DFT results

crystal & space group & case & method & remark & result & experiment \\
\hline
LaRu2SiAs & I4mm & at 2 GPa & PBEsol & - & density of states within about 0.2 eV of the Fermi level 0.446 states/eV per atom & - \\
TiMoRu6 & P4/mmm, No. 123 & - & PET-OMat-S (machine-learned potential) & - & energy of formation -0.09 eV per atom & - \\
CaAuCd3 & I4mm, No. 107 & - & PET-OMat-S (machine-learned potential) & without LO-TO splitting & top optical phonon 144 cm⁻¹ & - \\
Hf2Ta3Rh & R-3m & - & LDA & - & density of states within about 0.2 eV of the Fermi level 0.496 states/eV per atom & - \\
WTaPd4 & P4/mmm & - & PBEsol & - & resistivity at 300 K 11.8 μΩ cm & - \\
MnRhPtIn & F-43m, No. 216 & - & r2SCAN-L & - & energy of formation -0.46 eV per atom & - \\
Cs4AuCuAs2 & C2/m, No. 12 & - & PBEsol & doubtful & mean electronic relative permittivity 7.566; long-wavelength refractive index (mean over directions) 2.751 & - \\
Al2NP & P3m1, No. 156 & -0.5% equibiaxial strain in (0001) & BLYP & doubtful: the gap is so narrow that the bands may be crossed or inverted & calculated smallest direct gap 0.032 eV & - \\
Cd2Si & Fm-3m, No. 225 & - & LDA & - & lowest optical phonon at the zone centre (negative if imaginary) 105.7 cm⁻¹ & - \\
Pt7Mg & Fm-3m, No. 225 & - & r2SCAN & doubtful & density of states within about 0.2 eV of the Fermi level 0.998 states/eV per atom & - \\
CsRbPb2Cl6 & Pmn21, No. 31 & - & PBEsol & - & bulk modulus 17 GPa & - \\
MgO2 & Pa-3, No. 205 & -1% equibiaxial strain in (001) & r2SCAN+rVV10 & - & volume 9.2 Å³ per atom & - \\
zincblende AlN & - & +1.12% [110]/[001] shear strain & evGW@r2SCAN & - & calculated smallest direct gap 6.728 eV & AlN (F-43m): smallest direct gap = 5.93 eV (film, spectroscopic ellipsometry) \\
Mg3HfZrTiN6 & C2, No. 5 & - & LDA & - & mean electronic relative permittivity 9.657; long-wavelength refractive index (mean over directions) 3.108 & - \\
HgZn3Se3Te & P3m1 & - & Stillinger-Weber (force field) & - & bulk modulus 67 GPa & - \\
AgGa2AsSe2 & I-4m2 & - & LC-ωPBE & - & calculated band gap 5.48 eV & - \\
Al4PAsSb2 & Pmm2, No. 25 & - & HISS & - & calculated smallest direct gap 1.838 eV; hole mass (harmonic mean over directions) 0.264 m_e & - \\
Hf2ZrSnSe4S4 & C2/m, No. 12 & - & r2SCAN+rVV10 & - & volume 24.3 Å³ per atom & - \\
Ca2Co3Au & R-3m, No. 166 & +1% equibiaxial strain in (10-10) & r2SCAN & - & lowest optical phonon at the zone centre (negative if imaginary) 107.6 cm⁻¹ & - \\
LuTaN2 & P63/mmc, No. 194 & - & r2SCAN & - & lattice constant a 3.131 Å; lattice constant c 10.88 Å; density 13.80 g/cm³; mean distance to the nearest neighbour 2.249 Å & - \\
InGa4AlSb6 & P3m1, No. 156 & - & HSE06 & - & energy of formation -0.24 eV per atom & - \\
Mo6RuAlC4 & P-6m2, No. 187 & - & PBEsol & without LO-TO splitting & top optical phonon 688 cm⁻¹ & - \\
Zr3TiS8 & R-3m & - & HSE06+D3(BJ) & - & calculated band gap 1.28 eV & - \\
MgZn3S2Te2 & Pm, No. 6 & - & PET-OMAD-S (machine-learned potential) & - & volume 24.2 Å³ per atom & - \\